Calculated properties

MS2 run on B2 AlCo (#221), at 9 GPa finished: mean atomic volume = 10.8 Å3/atom
optB88-vdW run on ReMo2WS8 (#8) (remark: doubtful: it includes the strain energy of another functional's geometry) finished: formation energy from the elements = -0.95 eV/atom
rigid-ion Morse (force field) run on GeSiO4 (Cc) finished: mean atomic volume = 15.1 Å3/atom
GFN1-xTB (tight binding) run on SnSi7C8 (R3m), +1% biaxial strain in the (0001) plane finished: mh* (harmonic average over directions) = 1.892 m₀
PBE run on α-cristobalite SiO2 (#92), +2% uniaxial strain along [110], other dimensions held (remark: doubtful: the reference from which the result counts may be unsound) finished: total energy per atom referenced to zero strain = 1.023 meV/atom, uniaxial stress (tension positive) = 1.084 GPa
PBE run on Ni5Pt (#65), -1% uniaxial strain along [001] finished: electronic density of states near the Fermi level (within about 0.2 eV) = 1.638 states/eV per atom, near-EF spin polarization = -75.25 %, maximum spin magnetic moment on a single atom = 0.685 μ_B, total energy per atom referenced to zero strain = 0.641 meV/atom, uniaxial stress (tension positive) = -1.541 GPa
r2SCAN run on ordered LiTa0.5Nb0.5O3 (#5), +2% biaxial strain in the (100) plane, other dimensions held finished: average nearest-neighbor distance = 1.975 Å, minimum first-shell coordination distance d_min of Li = 2.018 Å, distance from lithium to the furthest atom in its first coordination sphere = 2.143 Å
HSE06 run on MnSbS3 (#148), -2.4% biaxial strain in the (0001) plane, other dimensions held finished: net spin moment = 0.00 μB/atom
PBEsol run on HfSiC2 (#186) finished: elastic stiffness constant C13 = 127.8 GPa, elastic stiffness constant C33 = 266.3 GPa, elastic stiffness constant C44 = 29.94 GPa, polycrystalline Poisson's ratio ν (Hill average) = 0.354, longitudinal wave speed cL in a polycrystal = 5.809 km s⁻¹, isotropic aggregate VS = 2.762 km s⁻¹
HSE06@PBE run on ZnSiN2 (#156), +1.5% biaxial strain in the (0001) plane, other dimensions held finished: calculated direct gap Eg,dir = 2.063 eV
MS2 run on cubic perovskite RuSrO3 (remark: not the ground state) finished: mean atomic volume = 12.3 Å3/atom; vs experiment: RuSrO3 (Pnma): volume = 12.08 Å³/atom (diffraction)
PBE run on ordered Y2Mg0.5Zn0.5Se4 (#216), at 0.5 GPa finished: a = 11.57 Å, ρ_calc = 4.617 g/cm^3, average nearest-neighbor distance = 2.644 Å
PBEsol run on NaBr2F (#123) finished: effective mass of electrons = 0.33 m₀
PBEsol run on B11 CuTi, +1% biaxial strain in the (100) plane finished: DOS at EF = 0.623 states/eV per atom, avg. Fermi velocity vF = 3.923 10⁵ m/s, total energy per atom referenced to zero strain = 1.077 meV/atom, average in-plane stress (tensile positive) = 1.651 GPa
PBEsol run on FeCl2, sheet finished: electronic density of states near the Fermi level (within about 0.2 eV) = 0.707 states/eV per atom, near-EF spin polarization = -100 %, maximum spin magnetic moment on a single atom = 3.452 μ_B
SevenNet-0 (machine-learned potential) run on Pt2ZrY (#38) (remark: without LO-TO splitting) finished: highest-frequency Γ mode without LO–TO splitting = 142 cm⁻¹